Calculated properties

DFT (LDA) run on TaSnS4 in #10, ultrathin sheet, N = 2 layers finished: work function = 5.8 eV
WC run on L12 AuAg3(111) slab, 7.2 Å thick finished: work function = 4.8 eV
DFT (LDA) run on B1 hafnium carbide(110) slab, 4.8 Å thick finished: work function = 4.0 eV [experimental value: HfC (Fm-3m): work function 3.47 eV (298 K)]
WC run on Pt2Al9(001) slab in #14, 4.4 Å thick finished: work function = 4.2 eV
vdW-DF-cx run on Co2AgCu(010) slab in #8, 7.7 Å thick finished: work function = 4.2 eV
PBE+rVV10L run on PbSiGe2(11-20) slab in #160, 8.3 Å thick finished: work function = 4.6 eV
DFT (r2SCAN) run on MnFeB2, (100) slab, roughly 7 angstroms thick, using the ordered phase's crystallographic axes, outermost iron atoms replaced by vanadium (remark: doubtful) finished: work function = 4.4 eV
DFT-PBE run on CoNi2Si6(001) slab in #71, 17.1 Å thick finished: work function = 4.7 eV
DFT (r2SCAN) run on Ti4HgPbC2(11-20) slab in #187, 7.8 Å thick finished: work function = 3.6 eV
PBE+D2 run on B2 cobalt aluminide(110) slab in #221, 18.1 Å thick finished: work function = 4.9 eV
DFT-PBE run on NiFe, (101) slab, with a thickness of about 8 Å finished: work function = 4.9 eV
DFT-PBE run on FeSi-type PtAl(001) slab, 9.8 Å thick finished: work function = 4.5 eV
DFT-PBE run on orthorhombic dimolybdenum carbide(010) slab, 12.1 Å thick finished: work function = 4.1 eV [experimental value: Mo2C (phase not stated): work function 4.74 eV]
DFT-PBE run on LaMnSi2 in Cmcm, (001) surface, 8.1 Å film finished: work function = 3.6 eV
r2SCAN+D3(BJ) run on vanadium disulfide in #164, ultrathin sheet, 1-layer-thick film finished: work function = 5.6 eV
DFT-PBEsol run on RuIr, (0001) slab, t_film ≈ 9 Å, surface ∥ parent {0001}_hex, Co replacing the outermost Ir finished: work function = 4.7 eV
DFT-PBEsol run on PtSn4(001) slab in #68, 12.8 Å thick finished: work function = 4.3 eV [experimental value: PtSn4 (orthorhombic PtSn4, Ccce): work function 4.7 eV (film, (010) face, photoemission secondary electron cut-off)]
DFT (r2SCAN) run on B20 CoSi in P213, (001) surface, 8.8 Å film finished: work function = 4.5 eV [experimental value: CoSi (P213): work function 4.87 eV (polycrystal)]
DFT-PBE run on ScVSi4(110) slab in #22, 4.1 Å thick finished: work function = 3.8 eV
DFT-PBE run on IrCu(110) slab in #123, 11.3 Å thick finished: work function = 5.2 eV
DFT-PBE run on MnCoPdNi in Pmm2, (110) surface, 8.6 Å film finished: work function = 4.7 eV
optB88-vdW run on TaWS4 in #51, ultrathin sheet, 1-layer-thick film finished: work function = 6.1 eV
rev-vdW-DF2 run on TiWGe2Si2 in F222, (110) surface, 6.2 Å film finished: work function = 4.4 eV
DFT (LDA) run on MnP-type platinum monogermanide(001) slab, 6.2 Å thick finished: work function = 4.9 eV
DFT-PBEsol run on Li3Al2(10-11) slab in #166, 11.1 Å thick finished: work function = 3.3 eV
DFT-PBEsol run on TaTiRu2 in P4/mmm, (110) surface, 4.3 Å film finished: work function = 4.4 eV
DFT (r2SCAN) run on alpha-ZrSi in Pnma, (100) surface, 6.9 Å film finished: work function = 2.6 eV
DFT-PBEsol run on TiMoN2 in P-3m1, (10-10) surface, 4.9 Å film finished: work function = 4.4 eV
DFT (LDA) run on As4P3I3 in Cm, sheet, 2 layers (remark: doubtful) finished: work function = 5.0 eV
DFT-PBEsol run on Pd2SnGe in Pmn21, (100) surface, 5.4 Å film finished: work function = 4.5 eV
DFT-PBEsol run on white tin (tin), (100) surface plane, 11.9 Å thick finished: work function = 4.1 eV [experimental value: work function 4.4 eV ((100) face)]
DFT-PBEsol run on RuCu(10-10) slab in #166, 4.5 Å thick finished: work function = 4.7 eV